Computed values

Formula & Symmetry & System & Method & Remark & Result & measured \\
\hline
ordered HgTe$_{0.25}$Se$_{0.75}$ & P-43m & - & GGA-PBEsol & - & crystal density 7.970 g cm⁻³; mean nearest-neighbour distance 2.690 Å; lattice parameter along the a axis 6.241 Å; mean Te–neighbor distance (4 nearest neighbors) 2.784 Å; mean Se–neighbor distance (4 nearest neighbors) 2.677 Å & - \\
ordered Ge$_{0.75}$Si$_{0.25}$O$_2$ & C2 & - & SCAN & - & calculated maximum gap around the Fermi energy 4.396 eV; calculated HOMO-LUMO energy gap ΔE$_{HL}$ 4.396 eV & - \\
PdSeS & P2$_1$/c & neutral selenium vacancy (V$_\text{Se}$), 24-atom supercell, referenced to the pure elements & PW91 & doubtful: it includes the strain energy of another functional's geometry & formation energy E$_f$ 1.13 eV & - \\
BiSb$_3$S$_3$Te$_3$ & - & neutral sulfur vacancy (V$_\text{S}$) (next to 1 Bi and 2 Sb) in a sheet, supercell size: 20 atoms & HSE06@PBE & doubtful & ionization potential (IP) 4.19 eV & - \\
HfTaN$_2$ & P-6m2 & neutral nitrogen interstitial (N$_\text{i}$), supercell size: 36 atoms & r²SCAN & - & D(E) averaged from about 0.4 eV below to about 0.4 eV above E$_F$ 0.288 states/eV per atom & - \\
GaAl2BP4 & Pm & - & PBE0@PBE & - & calculated maximum gap around the Fermi energy 2.280 eV; calculated HOMO-LUMO energy gap ΔE$_{HL}$ 2.280 eV & - \\
BiS$_2$(001) surface & C2/m & slab thickness = 22.0 Å & GGA-PBEsol & - & ionization potential (IP) 4.89 eV & - \\
TaNbC2 & P3m1 & Sn substituting for Ta, 1 in 9 & revPBE & doubtful: it includes the strain energy of another functional's geometry & energy of substitution 3.33 eV & - \\
YAlO$_3$ & R-3c & - & GGA-PBE & - & average electron effective mass 1.13 m0 & - \\
ordered Ge$_{1.5}$Si$_{1.5}$N$_4$ & P-6 & neutral interstitial hydrogen (H$_\text{i}$), supercell size: 28 atoms & TPSS & - & calculated maximum gap around the Fermi energy 3.319 eV; calculated HOMO-LUMO energy gap ΔE$_{HL}$ 0.000 eV & - \\
In$_3$AlAs$_3$Sb & Amm2 & - & LDA & - & volume 27.9 Å³/atom & - \\
Ba$_2$CuO$_3$(001) surface & Immm & slab thickness = 13.0 Å & GGA-PBEsol & - & calculated E$_g$ 0.00 eV & - \\
NbO$_2$(110) surface & I4$_1$/a & slab thickness = 10.3 Å & PW91 & doubtful: it includes the strain energy of another functional's geometry & specific surface energy 0.93 J m-2 & - \\
orthorhombic InS(001) surface & Pnnm & slab thickness = 5.9 Å & GGA-PBEsol & - & ionization potential (IP) 5.51 eV & - \\
AuLi$_3$ & Fm-3m & silver at the gold position (Ag$_\text{Au}$), substituted fraction x = 1/8 & PW91 & - & energy of substitution 1.03 eV & - \\
Fe$_2$SiP(010) surface & Pmc2$_1$ & slab thickness = 5.9 Å & GGA-PBE & doubtful: it includes the strain energy of another functional's geometry & specific surface energy 3.42 J m-2 & - \\
C15 TaCo$_2$ & - & zirconium at the tantalum position (Zr$_\text{Ta}$), substituted fraction x = 1/8 & LDA & doubtful & net magnetic moment of the simulation cell (spin only) 0.024 μ_B & - \\
rock-salt HfN & - & neutral hafnium vacancy (V$_\text{Hf}$), supercell size: 32 atoms & LDA & - & D(E) averaged from about 0.4 eV below to about 0.4 eV above E$_F$ 0.285 states/eV per atom & - \\
ordered Sn$_{0.5}$Si$_{0.5}$O$_2$(110) surface & C222$_1$ & slab thickness = 15.3 Å & HSE & - & calculated direct gap E$_g$,dir 4.517 eV & - \\
InPS$_4$ & C2 & arsenic at the sulfur position (As$_\text{S}$) (site 1 of 2), biaxial ε$_∥$ = +0.75% on (100), 12.5% As & LDA & - & calculated maximum gap around the Fermi energy 1.050 eV; calculated HOMO-LUMO energy gap ΔE$_{HL}$ 0.273 eV & undoped InPS4 (I-4): band gap = 3.44 eV \\
GaN & - & (110)-oriented slab, ca. 8 Å thick & HSE06@PBE & - & calculated E$_g$ 2.87 eV & - \\
LaScSi(100) surface & I4/mmm & slab thickness = 6.5 Å & GGA-PBE & - & D(E) averaged from about 0.2 eV below to about 0.2 eV above E$_F$ 1.557 states/eV per atom & - \\
ZrTaC$_2$ & P4/mmm & with -1.6% equibiaxial strain applied parallel to (001) & LDA & - & D(E) averaged from about 0.4 eV below to about 0.4 eV above E$_F$ 0.258 states/eV per atom & - \\
SnGeSb$_4$Se$_8$ & C2/m & free-standing 2D crystal, N = 2 layers & LDA & - & ionization potential (IP) 5.47 eV & - \\